Simulation summary

Crystal	Space group	Case	Method	Cell volume per atom [Å³ per atom]	experiment
natisite-type Li2VSiO5	-	-	r2SCAN+U	10	volume = 9.98 Å³/atom (293 K, diffraction)
CuHf2O5	P-1	-	r2SCAN	11	-
LaScHfO5	Pnma	-	r2SCAN	13	-
Na8ZnMn2O3F8	Cm	-	r2SCAN+U	12	-
Li3YMn2Zr2N6	Cm	-	r2SCAN	12	-
Al4GeC2	R-3m	-	r2SCAN	14	-
CuAuCdO	P4mm	-	r2SCAN	16	-
Ga3C	P-1	-	r2SCAN	17	-
Y3BiO6	Ia-3	-	r2SCAN+rVV10	15	-
CoPd17Si9	Amm2	-	r2SCAN	14	-
CuMo6Te8	P-1	no spin	r2SCAN	25	-
BaBi3	C2/m	-	r2SCAN+rVV10	37	-